Simulation summary

PBEsol+D3(BJ) gives CaP4 (P2_1/c) a calculated widest gap near the Fermi level of 0.336 eV and a calculated gap between filled and empty levels of 0.336 eV.
HISS predicts that a Sb atom occupying a Ge lattice site (Sb_Ge) in Cs3GeF7 (P4/mbm) (1 in every 4 substituted) (remark: doubtful) has a calculated widest gap near the Fermi level of 3.156 eV.
DFT-LDA predicts that Ba2LaTaO6 (R-3) has a calculated widest gap near the Fermi level of 3.604 eV and a calculated gap between filled and empty levels of 3.604 eV.
DFT-LDA predicts that Ga6P4AsSb (Pm) has a calculated widest gap near the Fermi level of 0.228 eV and a calculated gap between filled and empty levels of 0.228 eV.
HSE06 hybrid DFT predicts that rhombohedral silver fulminate (AgNCO) has a calculated widest gap near the Fermi level of 4.233 eV and a calculated gap between filled and empty levels of 4.233 eV.
DFT (PBEsol) predicts that a Ca atom occupying a K lattice site (Ca_K) (7-fold site) in K2HSBr (P2_1/m) (1 in every 12 substituted) has a calculated widest gap near the Fermi level of 3.271 eV and a calculated gap between filled and empty levels of 0.000 eV.
HISS+SOC predicts that a neutral Te-on-Se antisite (site 3 of 4) in MgZn2Se2Te (P3m1) (48-atom cell) has a calculated widest gap near the Fermi level of 1.405 eV and a calculated gap between filled and empty levels of 1.405 eV.
r2SCAN meta-GGA predicts that a Ta atom occupying a Nb lattice site (Ta_Nb) (site 2 of 2) in triclinic BiNbO4 (1 in every 4 substituted) has a calculated widest gap near the Fermi level of 3.070 eV and a calculated gap between filled and empty levels of 3.070 eV. In the lab, BiNbO4 (P-1) shows an optical gap of 3.36 eV (at an unstated temperature, by diffuse reflectance, on a polycrystal).
evGW0@r²SCAN predicts that a Zn atom occupying a Si lattice site (Zn_Si) in BaSi2 (P4_332) (1 in every 32 substituted) has a calculated widest gap near the Fermi level of 0.333 eV and a calculated gap between filled and empty levels of 0.333 eV. Measurements on undoped BaSi2 (phase not stated) find a band gap of 1.3 eV (approximate value).
HSE06 hybrid DFT gives Bi substituting for Se in CuAlSeTe (I212121) (1 in 8) a calculated widest gap near the Fermi level of 1.214 eV and a calculated gap between filled and empty levels of 0.000 eV.
HSE06 hybrid DFT predicts that a neutral missing O atom (v_O) (site 1 of 2) in LiBC2O4F2 (Cmcm) (40-atom supercell) has a calculated widest gap near the Fermi level of 3.616 eV and a calculated gap between filled and empty levels of 3.616 eV.
HSE06 hybrid DFT predicts that a neutral missing O atom (v_O) in SrLa2RuO6 (R-3) (30-atom supercell) has a calculated widest gap near the Fermi level of 1.643 eV, a calculated gap between filled and empty levels of 1.643 eV, a net spin moment of the cell of 6 μB and a largest spin moment on one atom of 1.458 μB.
r²SCAN0 predicts that neutral antisite P on the As sublattice (P_As) (site 1 of 4) in In2GaPAs2 (Pm) (24-atom supercell) has a calculated widest gap near the Fermi level of 1.566 eV and a calculated gap between filled and empty levels of 1.566 eV.
HSE06 hybrid DFT gives Tl2SnTe5 (Fmmm) (remark: doubtful) a calculated widest gap near the Fermi level of 0.567 eV and a calculated gap between filled and empty levels of 0.567 eV. When Tl2SnTe5 (phase not stated) is measured, the band gap is 0.25 eV (Seebeck curve shape).
vdW-DF-C09 predicts that Pb substituting for In (site 2 of 2) in KInCl3 (R-3) (25% Pb) (remark: doubtful: the moment doesn't fit the electron count, so bands are partly filled on this k-mesh) has a calculated widest gap near the Fermi level of 0.861 eV and a calculated gap between filled and empty levels of 0.000 eV.
GW (G0W0@r²SCAN) gives a Se atom occupying a Ta lattice site (Se_Ta) in beta-TaNO (P2_1/c) (1 in every 8 substituted) a calculated widest gap near the Fermi level of 1.382 eV and a calculated gap between filled and empty levels of 0.822 eV. As measured, undoped TaNO (P21/c) has a band gap of 2.5 eV (approximate value).
HSE06 hybrid DFT predicts that In5GaN6 (Cm) has a calculated widest gap near the Fermi level of 0.910 eV and a calculated gap between filled and empty levels of 0.910 eV.
r2SCAN meta-GGA predicts that S substituting for Se (site 3 of 6) in LiGeSe2 (P-1) (1 in 24) has a calculated widest gap near the Fermi level of 1.571 eV and a calculated gap between filled and empty levels of 1.571 eV. Experiment gives undoped LiGeSe2 (P-1) a band gap of 2.08 eV (UV-visible-NIR diffuse reflectance).
DFT-LDA gives a Br atom occupying an I lattice site (Br_I) in tetragonal H4NI (1 in every 8 substituted) a calculated widest gap near the Fermi level of 3.588 eV and a calculated gap between filled and empty levels of 3.588 eV.
PBE0 gives a neutral missing Se atom (v_Se) in ordered FeTe1.5Se0.5 (Pm) (24-atom supercell) a calculated widest gap near the Fermi level of 1.751 eV and a calculated gap between filled and empty levels of 1.751 eV.
r²SCAN+D3(BJ) predicts that a Cl atom occupying a S lattice site (Cl_S) (next to 3 Hf) in HfPt2S2Se4 (P3m1) (1 in every 8 substituted) has a calculated widest gap near the Fermi level of 0.304 eV and a calculated gap between filled and empty levels of 0.000 eV.
DFT (PBEsol) predicts that a Hg atom occupying a Zn lattice site (Hg_Zn) (next to 3 S and 1 Te) in ordered ZnS0.25Se0.25Te0.5 (R3m) (1 in every 16 substituted) has a calculated widest gap near the Fermi level of 0.279 eV and a calculated gap between filled and empty levels of 0.279 eV.
HSE06 hybrid DFT gives a Te atom occupying a Ge lattice site (Te_Ge) in argutite (GeO2) (6.25% Te doping) a calculated widest gap near the Fermi level of 1.980 eV and a calculated gap between filled and empty levels of 1.980 eV. Experiment gives undoped GeO2 (rutile, P42/mnm) a band gap of 4.68 eV.
HSE06 hybrid DFT predicts that a Cd atom occupying a Zn lattice site (Cd_Zn) in spinel ZnGa2O4 (Fd-3m) (1 in every 8 substituted) has a calculated widest gap near the Fermi level of 4.233 eV and a calculated gap between filled and empty levels of 4.233 eV.
HSE06 hybrid DFT gives In3P2As (Pmm2) a calculated widest gap near the Fermi level of 1.028 eV and a calculated gap between filled and empty levels of 1.028 eV.
HSE06 hybrid DFT gives Hf substituting for Y in YAG (Y3Al5O12) (Ia-3d) (1 in 12) a calculated widest gap near the Fermi level of 5.069 eV, a calculated gap between filled and empty levels of 1.129 eV, a net spin moment of the cell of 1 μB and a largest spin moment on one atom of 0.371 μB. As measured, undoped Y3Al5O12 (garnet, Ia-3d) has an optical gap of 6.4 eV (single crystal).
r2SCAN meta-GGA predicts that a Cs atom occupying a Rb lattice site (Cs_Rb) (4-fold site) in Rb2PdO2 (Cmc2_1) (1 in every 12 substituted) has a calculated widest gap near the Fermi level of 1.492 eV and a calculated gap between filled and empty levels of 1.492 eV.
RS-DDH gives a neutral Be interstitial in NaLiBe2As2 (P-3m1) (54-atom cell) a calculated widest gap near the Fermi level of 1.550 eV and a largest spin moment on one atom of 0.000 μB.
HSE06 hybrid DFT predicts that Y2ScN3 (Cmc2_1) has a calculated widest gap near the Fermi level of 1.908 eV and a calculated gap between filled and empty levels of 1.908 eV.
DSH predicts that a neutral native Ga interstitial (Ga_i) in CsGaS3 (P2_1/c) (40-atom supercell) (remark: doubtful) has a calculated widest gap near the Fermi level of 2.374 eV. Experiment gives undoped CsGaS3 (P21/c) a band gap of 2.78 eV (powder, optical absorption edge).
HSE06 hybrid DFT gives an O atom occupying a F lattice site (O_F) in RbAgPtF6 (P312) (5.56% O doping) (remark: doubtful) a calculated widest gap near the Fermi level of 2.218 eV.
HSE06 hybrid DFT gives a neutral missing Te atom (v_Te) (next to 3 Pb and 3 Sn) in MgPb3Sn2Te6 (P-1) (36-atom supercell) a calculated widest gap near the Fermi level of 0.517 eV and a calculated gap between filled and empty levels of 0.517 eV.